Fr$_{2}$Li$_{3}$IBr$_{4}$ in #8
functional: DFT-PBEsol
highest zone-centre vibration of the computed cell: 335.2 cm⁻¹
energy of mixing from Fr2Li3I5 and Fr2Li3Br5 in the C2/m structure: 1.952 meV/atom

MgSb2 in Pna21
functional: DFT-r2SCAN
density: 4.107 g/cm³
mean distance to the nearest neighbour: 2.805 Å
lattice constant a: 11.19 Å
lattice constant b: 6.193 Å
lattice constant c: 6.248 Å
mean distance from the Sb site to its 2 nearest neighbours: 2.814 Å

Pb$_{3}$SeTe$_{2}$ in #164
functional: PET-OMAD-S (machine-learned potential)
elastic constant C44: 40.18 GPa
Poisson's ratio (Hill average): 0.296
longitudinal speed of sound in a polycrystal: 2.888 km/s
transverse speed of sound in a polycrystal: 1.554 km/s
elastic Debye temperature: 163.2 K

Rb$_{2}$K$_{2}$Na$_{4}$SeS$_{3}$ in #107
functional: SevenNet-0 (machine-learned potential)
volume: 29 Å³ per atom

LiZrSe$_{2}$ in #164, uniaxially strained by -1.5% along [0001]
functional: DFT-HSE06
calculated band gap: 0.0 eV

CsClF$_{6}$ in #166, uniaxially strained by +1% along [11-20]
functional: DFT-r2SCAN
remark: doubtful: two programs disagree under PBEsol
lattice constant a: 5.723 Å
lattice constant c: 15.10 Å

NiPd$_{2}$Sn in #123
functional: SCAN
density of states within about 0.4 eV of the Fermi level: 0.606 states/eV per atom

ScNi$_{2}$P$_{2}$ in #164
functional: DFT-r2SCAN
remark: without LO-TO splitting
highest zone-center phonon frequency: 370 cm⁻¹

SrMg4 in I4/m
functional: r²SCAN+rVV10
formation energy: 0.0 eV per atom

V$_{4}$I$_{3}$Br$_{5}$ in #8
functional: rVV10
remark: not the ground state; doubtful
mean electron effective mass: 1.84 electron masses

NaBiZr$_{2}$O$_{6}$ in #44
functional: r²SCAN+D3(BJ)-ATM
calculated smallest direct gap: 3.787 eV

Au$_{2}$CuPS$_{4}$ in #82
functional: DFT-r2SCAN
remark: without LO-TO splitting
highest zone-center phonon frequency: 442 cm⁻¹

Ti$_{2}$SiN in #194
functional: DFT-HSE06
calculated band gap: 0.0 eV

rock-salt zinc(II) oxide in #225, uniaxially strained by -1% along [001]
functional: DFT-PBEsol
volume: 10 Å³ per atom
observed: unstrained ZnO (P63mc): volume 11.90 Å³/atom (298 K, diffraction)

CuInAl$_{4}$O$_{8}$ in #216
functional: MACE-MPA-0 (machine-learned potential)
longitudinal speed of sound in a polycrystal: 7.607 km/s
transverse speed of sound in a polycrystal: 3.850 km/s
elastic Debye temperature: 591.6 K

cubic mercuric telluride in #216
functional: PBEsol+SOC
volume: 34 Å³ per atom
observed: volume 33.85 Å³/atom (diffraction)

VW in #221, (1,1) superlattice
functional: MN15-L
density of states within about 0.4 eV of the Fermi level: 0.855 states/eV per atom

Pb2Sn2HgS5 in Cm
functional: DFT-HSE06
formation energy: -0.4 eV per atom

InGa3NP2As in Pmm2, -3% biaxial strain in the (001) plane
functional: DFT-HSE06
calculated smallest direct gap: 0.601 eV

TiPt2Se6 in P-3m1, at 6 GPa
functional: r²SCAN+D3(BJ)
volume: 19 Å³ per atom

aluminum orthovanadate in #216
functional: B3PW91
calculated band gap: 5.3 eV

B20 PtAl in #198, strained +0.75% in shear between [110] and [001]
functional: DFT-PBEsol
density of states within about 0.2 eV of the Fermi level: 0.202 states/eV per atom
energy relative to the unstrained cell: 0.200 meV/atom
shear stress: 0.589 GPa

ScGe$_{2}$TaO$_{6}$ in #38
functional: DFT-PBEsol
remark: without LO-TO splitting
highest zone-center phonon frequency: 749 cm⁻¹

Ti$_{2}$NbAl$_{2}$ in #38, at the lattice parameters of Ti$_{2}$VAl$_{2}$
functional: DFT-r2SCAN
mean distance to the nearest neighbour: 2.618 Å
mean distance from the Nb site to its 11 nearest neighbours: 2.755 Å